Computed values

In the lab, Al0.5In0.5P (alloy, F-43m) shows a smallest direct gap of 2.69 eV (film, 5 K). According to GW (G0W0 from PBE), trigonal InAlP2 (P3m1) (+1.6% (0001) biaxial strain, out-of-plane dimension fixed) has a theoretical smallest direct gap of 2.196 eV.